SevenNet-l3i5 (machine-learned potential) run on Hf4Te3SO20 (Pm) finished: volume per atom = 17.9 A^3/atom
PW91 run on SrAgAs (P63/mmc), neutral hydrogen interstitial defect, 24-atom cell finished: theoretical energy gap between occupied and unoccupied states = 0.000 eV
SCAN run on beta-silicon nitride (remark: doubtful: it includes the strain energy of another functional's geometry) finished: ΔEf = -1.33 eV/atom; vs lab value: formation enthalpy -828 kJ/mol (powder, 298.15 K, fluorine combustion calorimetry)
PBE run on NbW4 (R-3m), tantalum at the niobium position, 25% Ta finished: density of states N(E) averaged over approximately EF ± 0.4 eV = 0.424 states/eV per atom
MACE-MPA-0+D3(BJ) (machine-learned potential) run on InGa2Al2P5 (Pm) finished: ΔEf = -0.41 eV/atom
MACE-MPA-0 (machine-learned potential) run on Sn3Si3N8 (P-6), neutral vacant nitrogen site (next to 3 Sn), 28-atom cell, from the pure elements (remark: doubtful: the cell's symmetry or starting geometry may have kept it from a lower structure) finished: E_f = 0.55 eV
r²SCAN run on GST (Cm), (0 1 0) facet, 12.0 Å film finished: conduction band minimum below the vacuum level = 4.05 eV
PBE+D3(BJ) run on HfNb3S8 (P-3m1), 2D slab, 1 layer finished: work function = 5.41 eV
PW91 run on HfTiC2 (Pmmn), molybdenum at the titanium position, 1 in 8 finished: density of states N(E) averaged over approximately EF ± 0.4 eV = 0.227 states/eV per atom
PBEsol run on Ti2Ga (P63/mmc), neutral vacant titanium site (11-fold site), 36-atom cell finished: density of states N(E) averaged over approximately EF ± 0.4 eV = 1.079 states/eV per atom
revPBE+D3(BJ) run on CaCdS2O8 (Amm2), (0 1 0) facet, 10.4 Å film finished: conduction band minimum below the vacuum level = 3.61 eV
LDA run on CoFe (Pm-3m), (110) surface, 6.0 Å film (remark: doubtful: it includes the strain energy of another functional's geometry) finished: surface formation energy = 3.14 J m-2
PBEsol run on GaAlN2 (R3m), (11-20) facet, 9.4 Å film finished: mean nearest-neighbour distance = 1.863 angstrom, slab thickness d between the centres of the outermost atoms = 7.984 angstrom, minimum interatomic distance = 1.793 angstrom
AM05 run on hexagonal niobium diboride, titanium at the niobium position, 1 in 8 finished: density of states N(E) averaged over approximately EF ± 0.4 eV = 0.310 states/eV per atom
PET-OMAD-S (machine-learned potential) run on Co2Ni2Si7Ge (Fmm2), copper at the silicon position (site 1 of 5), 1 in 14 finished: substitution energy = 0.92 eV
PET-OMat-S (machine-learned potential) run on Fe6Co4NiPt (C2/m) finished: ΔEf = -0.03 eV/atom
revPBE run on PbSnSeTe (R3m), (11-20) facet, 8.7 Å film finished: ionisation energy = 4.44 eV
PBE run on FeNiB2 (Amm2), (010) surface, 8.7 Å film finished: surface formation energy = 2.86 J m-2
PET-OMat-S (machine-learned potential) run on ScInAl2N4 (P2/m), neutral indium antisite on the aluminum site (site 1 of 2), 32-atom cell, from the pure elements finished: E_f = 3.56 eV
PBEsol run on In5As2Sb3 (R3m) finished: frequency of the lowest Γ-point optical mode (negative values denote imaginary frequencies) = 24.16 cm-1
PBE run on half-Heusler TiNiSi, (1 1 0) facet, 5.9 Å film finished: work function = 4.17 eV
PET-MAD-S 1.6 (machine-learned potential) run on Zr4TiC5 (C2/m) finished: volume per atom = 12.6 A^3/atom
PET-OMat-S (machine-learned potential) run on AgAl (R-3m), (11-20) facet, 10.2 Å film finished: surface formation energy = 0.84 J m-2
LDA run on yttrium oxide (R-3c) finished: theoretical energy band gap = 4.34 eV; vs lab value: Y2O3 (Ia-3): band gap 5.8 eV
LDA run on HgZn3S2Te2 (Cm) (remark: doubtful: it includes the strain energy of another functional's geometry) finished: ΔEf = -0.44 eV/atom
LDA run on AlB2-type yttrium diboride, chlorine at the boron position, under -1% of biaxial strain in the (0001) plane, 1 in 16 finished: density of states N(E) averaged over approximately EF ± 0.4 eV = 0.268 states/eV per atom
optB88-vdW run on B1 indium nitride, (0 0 1) facet, 9.3 Å film (remark: doubtful) finished: work function = 4.42 eV
LDA run on PtSn4 (Ccce), (0 0 1) facet, 9.6 Å film finished: mean nearest-neighbour distance = 2.665 angstrom, slab thickness d between the centres of the outermost atoms = 8.425 angstrom, minimum interatomic distance = 2.623 angstrom
PET-OMat-S (machine-learned potential) run on CsK3Cl4 (R-3m), (11-20) surface, 6.9 Å film finished: surface formation energy = 0.22 J m-2
PBE run on L10 AuAg, (1 0 1) facet, 7.2 Å film finished: density of states N(E) averaged over approximately EF ± 0.2 eV = 0.333 states/eV per atom
LDA run on Sn3SiGe4 (P-43m), boron at the tin position, 1 in 12 (remark: doubtful: it includes the strain energy of another functional's geometry) finished: substitution energy = 1.05 eV
GFN1-xTB (tight binding) run on zinc-blende InP (F-43m) finished: bulk modulus K = 68 GPa; vs lab value: bulk modulus 71 GPa (cubic)